Computed values

formula  space group  system  method  remark  result  expt.
FePtPdNi  Cmmm  -  LAK  doubtful: it includes the strain energy of another functional's geometry  formation energy from the elements -0.11 eV atom⁻¹  -
Na6S5O  P3  +2% uniaxial strain along [1-100], other dimensions held  WC  -  calculated Eg (direct) 1.102 eV  -
NbWSe2S2  P3m1  -  DFT-LDA  doubtful: it includes the strain energy of another functional's geometry  formation energy from the elements -0.93 eV atom⁻¹  -
ilmenite sodium bismuthate  R-3  -  SevenNet-l3i5 (machine-learned potential)  -  formation energy from the elements -1.17 eV atom⁻¹  -
CsNbWO6  Imma  under biaxial strain of +4.5% in the (100) plane  PET-OMat-S (machine-learned potential)  -  elastic strain energy 49.88 meV/atom; average in-plane stress (tensile positive) 10.30 GPa  -
ordered ZrSe0.5Te1.5  P-3m1  P-3m1 ordering, 20% unlike pairs  DFT-LDA  doubtful: it includes the strain energy of another functional's geometry  formation energy from the elements -0.92 eV atom⁻¹  -
PbSi6C7  R3m  -  RPBE  -  D(E) averaged from about 0.4 eV below to about 0.4 eV above EF 0.032 states/eV per atom  -
La4Zr3O12  R-3  strained +3% in shear between [11-20] and [0001]  MACE-MPA-0 (machine-learned potential)  -  elastic strain energy 2.803 meV/atom; shear stress τ 2.116 GPa  -
Li8PbO6  R-3  -1% biaxial strain in the (11-20) plane  HSE06@PBE  -  calculated band-gap energy 4.11 eV  -
hexagonal La2O3  P-3m1  -3% biaxial strain in the (0001) plane, other dimensions held  DFT (PBE)  -  calculated band-gap energy 3.81 eV  unstrained La2O3 (P-3m1): band gap 5.4 eV
Th2CeO6  Immm  +0.8% uniaxial strain along [001]  MACE-MPA-0 (machine-learned potential)  -  atomic volume 14.4 A^3/atom  -
K2TaSbO6  P4/mmm  -  MACE-MPA-0 (machine-learned potential)  -  lowest optical-branch frequency at the BZ center (negative for an imaginary mode) 53.70 cm^-1  -
HfAl  P4/mmm  -  PET-OMat-S (machine-learned potential)  -  formation energy from the elements -0.35 eV atom⁻¹  HfAl (Cmcm): formation enthalpy -0.4135 eV/atom (direct synthesis calorimetry)
ordered Si3.5Ge1.5C2  Imm2  under biaxial strain of -3% in the (001) plane  DFT (PBEsol)  -  maximum distance from Ge to its first-shell neighbors 2.335 angstrom; perpendicular strain ε⊥ along the (001) normal 2.300 %  -
Sr2PbTiO6  P4/mmm  -  DFT-LDA  -  calculated Eg (direct) 1.666 eV  -
ordered Sn0.1Ge0.1Si0.8  R3m  -  HSE06 hybrid DFT  -  calculated band-gap energy 0.57 eV  -
bcc indium  -  -  DFT (PBEsol)  -  D(E) averaged from about 0.2 eV below to about 0.2 eV above EF 0.470 states/eV per atom; average Fermi velocity 14.89 10⁵ m/s; elastic stiffness constant C11 41.73 GPa; elastic stiffness constant C12 44.98 GPa; elastic stiffness constant C44 10.71 GPa  -
anatase hafnium oxide  -  -  DFT (PBE)  -  crystallographic density Dx 8.238 g cm⁻³; mean nearest-neighbour distance 2.066 angstrom; lattice constant a 4.005 angstrom; c-axis lattice parameter 10.58 angstrom; mean distance between the hafnium site and the 6 closest atoms 2.090 angstrom  HfO2 (phase not stated): density 10.108 g/cm³ (X-ray diffraction)
antimony trisulfide  -  2D sheet, uniaxial Δa/a0 = +0.8%, with a the shortest lattice vector  DFT (PBE)  -  mean nearest-neighbour distance 2.720 angstrom; distance between the outermost atomic planes 6.495 angstrom; distance from sulfur to the closest atom in its first coordination shell 2.673 angstrom; maximum distance from S to its first-shell neighbors 2.910 angstrom; in-plane strain perpendicular to the loading direction -0.222 %  -
MnBiS2Cl  C2/m  under biaxial strain of +1% in the (001) plane  DFT (PBEsol)  doubtful: the gap is so narrow that the bands may be inverted  hole effective mass (harmonic mean over directions) 0.531 m0  -
NaNiVO4  Cmcm  -  DFT (PBEsol)  doubtful  net magnetic moment μ 0.29 μB/atom  -
D023 hafnium trialuminide  -  -  DFT (PBE)  -  elastic stiffness constant C33 202.7 GPa; elastic stiffness constant C44 80.82 GPa; polycrystalline Poisson's ratio ν (Hill average) 0.191; longitudinal wave speed cL in a polycrystal 5.848 km/s; aggregate shear-wave velocity VS 3.614 km/s; Debye temperature derived from elastic moduli 459.9 K  -
MgZn3O4  Cm  +1% uniaxial strain along [001]  PW91  -  atomic volume 12.4 A^3/atom  -
HfSnSe3Te  P3m1  -  PBE+D3(BJ)  -  formation energy from the elements -0.72 eV atom⁻¹  -